Calculated properties

We ran GGA-PBE on HfRhGe (space group P-62m) (at 8 GPa) and found that its electronic DOS in a window of about ±0.2 eV centered on the Fermi energy is 0.617 states/eV per atom.
When Ta3Si5 (space group Pmmm, #47) is calculated with PET-OMAD-S (machine-learned potential), the E_form is -0.3 eV per atom.
We ran GGA-PBE on Na2H2PCl (space group Pm, #6) and found that its computed band-gap energy is 0.0 eV.
When Mg2BaP2 (space group P-3m1, #164) (+2.25% biaxial (0001) strain at constant perpendicular cell length) is calculated with LDA, the CBM effective mass is 0.38 m_e.
We ran MACE-MPA-0 (machine-learned potential) on NbW2RuO8 (space group Cmmm, #65) (remark: doubtful: it relaxed to a cell whose proportions differ from the given one's by over 8%) and found that its isotropic shear modulus μ (Hill approximation) is 55.31 GPa, its polycrystalline Young's modulus (Hill) is 150.4 GPa, its VRH Poisson's ratio is 0.359, its polycrystalline longitudinal elastic wave velocity vl is 5.632 km/s, its transverse elastic wave velocity in the polycrystal is 2.639 km/s and its elastic-constant Debye temperature TD is 386.1 K.
We ran PBE+D3(BJ) on MoSeTe (space group P63mc) (+1.6% biaxial strain in the (0001) plane, other dimensions held) and found that its frequency of the lowest Γ-point optical mode (negative values denote imaginary frequencies) is 28.77 cm-1.
When MnRb2Te2 (space group Ibam, #72) (biaxially strained by -2.25% in the (001) plane) is calculated with GGA-PBE, the volume is 40 Å3/atom. In experiments on unstrained MnRb2Te2 (Ibam), the volume is 39.08 Å³/atom (diffraction).
When a sheet of MnBiSbSe4 is calculated with GGA-PBEsol, the ⟨dNN⟩ is 2.743 Å, the z_max − z_min of the atomic positions is 9.926 Å, the unit-cell edge length a is 3.982 Å and the first-shell ⟨d⟩ at the Se site is 2.791 Å.
We ran HSE06@PBE on BaCaOS (space group Cmcm) and found that its computed band-gap energy is 3.2 eV.
When Al2YN3 (space group P-3m1, #164) is calculated with GGA-PBE, the stiffness matrix element C33 is 475.7 GPa, the stiffness matrix element C44 is 118.9 GPa, the VRH Poisson's ratio is 0.258, the polycrystalline longitudinal elastic wave velocity vl is 8.532 km/s, the transverse elastic wave velocity in the polycrystal is 4.870 km/s and the elastic-constant Debye temperature TD is 735.5 K.
When K4ZnAsP (space group R3m) (+3% uniaxial strain along [11-20]) is calculated with MACE-MPA-0 (machine-learned potential), the total energy per atom referenced to zero strain is 2.250 meV atom⁻¹ and the stress along the uniaxial loading direction (positive for tension) is 0.657 GPa.
We ran GGA-PBE on Co3Ge2S2 (space group R-3m) and found that its electronic DOS in a window of about ±0.2 eV centered on the Fermi energy is 0.522 states/eV per atom, its DOS spin polarization near EF is 34.39 % and its maximum spin magnetic moment on a single atom is 0.264 μ_B.
We ran GGA-PBEsol on CuAgIr (space group P3m1, #156) and found that its electronic DOS in a window of about ±0.2 eV centered on the Fermi energy is 0.741 states/eV per atom.
We ran r²SCAN on GeSc2Se2Te2 (space group I-4m2, #119) (+2% biaxial (001) strain at constant perpendicular cell length) and found that its ⟨dNN⟩ is 2.773 Å, its shortest bond length from Te to its first coordination sphere is 2.858 Å and its d_max from Te to its first coordination shell is 2.951 Å.
When GaInO3 (space group R3c, #161) (biaxially strained by -1.5% in the (0001) plane) is calculated with HSE06@PBE, the computed lowest direct bandgap is 3.477 eV. When unstrained GaInO3 (β-Ga2O3 type, C2/m) is measured, the band gap is 3.3 eV (approximate).
When AlYB2N4 (space group P3m1, #156) is calculated with rev-vdW-DF2, the E_form is -0.4 eV per atom.